DFT results

* SSc$_{2}$Si in R-3m: DFT-r2SCAN unit-cell parameter a 3.753 angstrom, cell length c 18.97 angstrom, D$_{calc}$ 3.231 g/cm^3, mean nearest-neighbour (NN) spacing 2.680 angstrom
* magnesium zinc arsenide Mg$_{2}$ZnAs$_{2}$ in P3m1: DFT-PBEsol unit-cell parameter a 4.131 angstrom, cell length c 6.694 angstrom, D$_{calc}$ 4.428 g/cm^3, mean nearest-neighbour (NN) spacing 2.608 angstrom
* ScZrRu$_{2}$ intermetallic in Fm-3m: DFT-PBEsol unit-cell parameter a 6.394 angstrom, D$_{calc}$ 8.597 g/cm^3, mean nearest-neighbour (NN) spacing 2.769 angstrom
* hafnium disulphide (HfS$_{2}$) in R-3m, +1% uniaxial strain along [0001]: HSE06+D3 unit-cell parameter a 3.617 angstrom, cell length c 18.60 angstrom, D$_{calc}$ 5.737 g/cm^3, mean nearest-neighbour (NN) spacing 2.533 angstrom, d$_{min}$(S–first shell) 2.533 angstrom, longest S–neighbour distance in the first coordination sphere 2.533 angstrom; vs measured: unstrained HfS2 (hexagonal, P-3m1): density = 6.03 g/cm³ (theoretical density)
* TiV2MoO6 in R3: DFT-r2SCAN (remark: doubtful) unit-cell parameter a 5.013 angstrom, cell length c 14.39 angstrom, D$_{calc}$ 5.438 g/cm^3, mean nearest-neighbour (NN) spacing 1.972 angstrom
* AlB2N2P in P3m1: r²SCAN+D3(BJ) unit-cell parameter a 2.654 angstrom, cell length c 20.32 angstrom, D$_{calc}$ 2.882 g/cm^3, mean nearest-neighbour (NN) spacing 1.765 angstrom
* Be$_{2}$Cd$_{3}$STe$_{4}$ in Imm2, at 6 GPa: DFT-r2SCAN unit-cell parameter a 4.077 angstrom, unit-cell edge length b 20.60 angstrom, cell length c 5.924 angstrom, D$_{calc}$ 5.993 g/cm^3, mean nearest-neighbour (NN) spacing 2.372 angstrom, d$_{min}$(Cd–first shell) 2.524 angstrom
* CuLaSeTe in R-3m: DFT-PBEsol unit-cell parameter a 4.604 angstrom, cell length c 34.10 angstrom, D$_{calc}$ 6.511 g/cm^3, mean nearest-neighbour (NN) spacing 2.760 angstrom
* hafnium tungstate (HfW$_{2}$O$_{8}$) in P-3m1: HSE06+D3 unit-cell parameter a 5.843 angstrom, cell length c 6.191 angstrom, D$_{calc}$ 6.115 g/cm^3, mean nearest-neighbour (NN) spacing 1.790 angstrom, mean W–neighbor distance (4 nearest neighbors) 1.775 angstrom
* La$_{2}$O$_{5}$Se$_{2}$Zr$_{2}$ in I4/mmm, at 6 GPa: DFT-HSE06 unit-cell parameter a 4.013 angstrom, cell length c 24.28 angstrom, D$_{calc}$ 5.930 g/cm^3, mean nearest-neighbour (NN) spacing 2.289 angstrom, average distance from the Se site to its 14 nearest neighbors 3.241 angstrom
* hafnium zirconium sulfide Hf$_{2}$ZrS$_{6}$ in Cm, -1% uniaxial strain along [100]: DFT-r2SCAN unit-cell parameter a 18.56 angstrom, unit-cell edge length b 3.699 angstrom, cell length c 5.971 angstrom, D$_{calc}$ 5.190 g/cm^3, mean nearest-neighbour (NN) spacing 2.525 angstrom, d$_{min}$(S–first shell) 2.512 angstrom
* SrCuZn2Ga in Imm2: DFT-r2SCAN unit-cell parameter a 4.299 angstrom, unit-cell edge length b 4.319 angstrom, cell length c 10.46 angstrom, D$_{calc}$ 6.015 g/cm^3, mean nearest-neighbour (NN) spacing 2.654 angstrom
* KNaCu2Se2 in P-3m1: DFT-r2SCAN unit-cell parameter a 4.131 angstrom, cell length c 8.869 angstrom, D$_{calc}$ 4.398 g/cm^3, mean nearest-neighbour (NN) spacing 2.671 angstrom
* aluminum indium arsenide Al$_{5}$InAs$_{6}$ in P-31m: DFT-r2SCAN unit-cell parameter a 6.588 angstrom, cell length c 6.067 angstrom, D$_{calc}$ 5.092 g/cm^3, mean nearest-neighbour (NN) spacing 2.639 angstrom, d$_{min}$(Al–first shell) 2.609 angstrom, longest Al–neighbour distance in the first coordination sphere 2.701 angstrom
* MnP-type zirconium monotelluride: DFT-PBEsol unit-cell parameter a 7.337 angstrom, unit-cell edge length b 3.730 angstrom, cell length c 6.935 angstrom, D$_{calc}$ 7.657 g/cm^3, mean nearest-neighbour (NN) spacing 2.855 angstrom; vs measured: a = 7.391, b = 3.772, c = 6.943 Å (293 K, diffraction, on the paper's own axes)
* cesium zinc arsenide Cs$_{4}$ZnAs$_{2}$ in R-3m: DFT-HSE06 unit-cell parameter a 6.309 angstrom, cell length c 28.42 angstrom, D$_{calc}$ 3.797 g/cm^3, mean nearest-neighbour (NN) spacing 3.105 angstrom, ⟨d$_{NN}$⟩ for As 2.311 angstrom
* RbTaF6 in Fm-3m: DFT-r2SCAN unit-cell parameter a 9.438 angstrom, D$_{calc}$ 3.005 g/cm^3, mean nearest-neighbour (NN) spacing 2.020 angstrom, d$_{min}$(Ta–first shell) 1.907 angstrom, longest Ta–neighbour distance in the first coordination sphere 1.907 angstrom
* TaIrCoAl in R3m, -1% biaxial strain in the (110) plane: DFT-r2SCAN unit-cell parameter a 4.304 angstrom, cell length c 10.61 angstrom, D$_{calc}$ 13.48 g/cm^3, mean nearest-neighbour (NN) spacing 2.621 angstrom, d$_{min}$(Ir–first shell) 2.624 angstrom, longest Ir–neighbour distance in the first coordination sphere 2.655 angstrom
* Ti$_{2}$W$_{3}$ intermetallic in R-3m, +3% biaxial strain in the (0001) plane: DFT-r2SCAN unit-cell parameter a 4.619 angstrom, cell length c 13.31 angstrom, D$_{calc}$ 13.11 g/cm^3, mean nearest-neighbour (NN) spacing 2.632 angstrom, d$_{min}$(W–first shell) 2.570 angstrom, longest W–neighbour distance in the first coordination sphere 2.825 angstrom
* hafnium tantalum carbide HfTaC$_{2}$ in P4/mmm: DFT-PBEsol unit-cell parameter a 3.196 angstrom, cell length c 4.509 angstrom, D$_{calc}$ 13.83 g/cm^3, mean nearest-neighbour (NN) spacing 2.255 angstrom; vs measured: Ta0.5Hf0.5C (alloy, rock salt, Fm-3m): density = 13.6 g/cm³ (X-ray diffraction)
* normal spinel magnesium aluminum oxide: DFT-r2SCAN unit-cell parameter a 8.084 angstrom, D$_{calc}$ 3.577 g/cm^3, mean nearest-neighbour (NN) spacing 1.921 angstrom, d$_{min}$(O–first shell) 1.918 angstrom, longest O–neighbour distance in the first coordination sphere 1.940 angstrom; vs measured: a = 8.08 Å (fcc, 298 K), density = 3.6 g/cm³ (spinel, 296 K)
* CMo$_{2}$ in P-3m1: DFT-r2SCAN unit-cell parameter a 3.051 angstrom, cell length c 4.645 angstrom, D$_{calc}$ 9.042 g/cm^3, mean nearest-neighbour (NN) spacing 2.112 angstrom, d$_{min}$(Mo–first shell) 2.112 angstrom, longest Mo–neighbour distance in the first coordination sphere 2.112 angstrom; vs measured: a = 3.002, c = 4.729 Å (Mo2C type, pseudohexagonal), density = 9.06 g/cm³ (Mo2C type, hexagonal, x-ray)
* r-boron nitride in R3m, +1.5% biaxial strain in the (0001) plane: r²SCAN+rVV10 unit-cell parameter a 2.540 angstrom, cell length c 9.689 angstrom, D$_{calc}$ 2.285 g/cm^3, mean nearest-neighbour (NN) spacing 1.466 angstrom, d$_{min}$(B–first shell) 1.466 angstrom, longest B–neighbour distance in the first coordination sphere 1.466 angstrom; vs measured: unstrained BN (r-BN, R3m): a = 2.504, c = 10.01 Å; unstrained BN (rhombohedral, R3m): density = 2.25 g/cm³
* gallium bismuth telluride GaBiTe$_{2}$ in R-3m: DFT-r2SCAN unit-cell parameter a 4.452 angstrom, cell length c 21.70 angstrom, D$_{calc}$ 7.140 g/cm^3, mean nearest-neighbour (NN) spacing 3.128 angstrom
* CdSe in Fm-3m: DFT-r2SCAN unit-cell parameter a 5.686 angstrom, D$_{calc}$ 6.917 g/cm^3, mean nearest-neighbour (NN) spacing 2.843 angstrom, d$_{min}$(Cd–first shell) 2.843 angstrom, longest Cd–neighbour distance in the first coordination sphere 2.843 angstrom; vs measured: CdSe (wurtzite, P63mc): density = 5.6738 g/cm³ (298 K, X-ray density)
* Re$_{4}$S$_{4}$SeTe$_{3}$ in R3m, +0.5% biaxial strain in the (0001) plane: DFT-r2SCAN unit-cell parameter a 7.077 angstrom, cell length c 17.57 angstrom, D$_{calc}$ 8.723 g/cm^3, mean nearest-neighbour (NN) spacing 2.476 angstrom, d$_{min}$(Te–first shell) 2.806 angstrom, longest Te–neighbour distance in the first coordination sphere 2.807 angstrom
* titanium tantalum vanadium carbide Ti$_{2}$TaVC$_{4}$ in P2/m: DFT-PBEsol unit-cell parameter a 5.245 angstrom, unit-cell edge length b 3.040 angstrom, cell length c 5.264 angstrom, D$_{calc}$ 7.881 g/cm^3, mean nearest-neighbour (NN) spacing 2.133 angstrom, cell angle beta (conventional cell) 109.4 deg
* strontium titanium aluminum oxide Sr$_{3}$TiAl$_{2}$O$_{9}$ in P-3m1, +1% biaxial strain in the (0001) plane: DFT-r2SCAN unit-cell parameter a 5.473 angstrom, cell length c 6.607 angstrom, D$_{calc}$ 4.928 g/cm^3, mean nearest-neighbour (NN) spacing 2.072 angstrom, d$_{min}$(Al–first shell) 1.907 angstrom, longest Al–neighbour distance in the first coordination sphere 1.914 angstrom
* Ag$_{2}$BaSe$_{4}$Si in I-42m: DFT-r2SCAN unit-cell parameter a 7.095 angstrom, cell length c 8.358 angstrom, D$_{calc}$ 5.503 g/cm^3, mean nearest-neighbour (NN) spacing 2.524 angstrom; vs measured: a = 7.066, c = 8.233 Å (tetragonal), density = 5.631 g/cm³ (tetragonal, calculated from X-ray cell)
* Ir4P4Te3S in R3, +3% biaxial strain in the (0001) plane: DFT-HSE06 unit-cell parameter a 8.619 angstrom, cell length c 10.18 angstrom, D$_{calc}$ 9.947 g/cm^3, mean nearest-neighbour (NN) spacing 2.385 angstrom, d$_{min}$(Ir–first shell) 2.375 angstrom, longest Ir–neighbour distance in the first coordination sphere 2.636 angstrom
* tungsten indium oxide WInO$_{4}$ in Cmmm, +3% biaxial strain in the (001) plane: DFT-r2SCAN unit-cell parameter a 6.972 angstrom, unit-cell edge length b 7.207 angstrom, cell length c 2.970 angstrom, D$_{calc}$ 8.070 g/cm^3, mean nearest-neighbour (NN) spacing 1.995 angstrom, d$_{min}$(In–first shell) 2.161 angstrom
* Al6PAs5 in P-4m2, at 1 GPa: DFT-r2SCAN unit-cell parameter a 3.974 angstrom, cell length c 16.85 angstrom, D$_{calc}$ 3.542 g/cm^3, mean nearest-neighbour (NN) spacing 2.428 angstrom, d$_{min}$(As–first shell) 2.441 angstrom, longest As–neighbour distance in the first coordination sphere 2.443 angstrom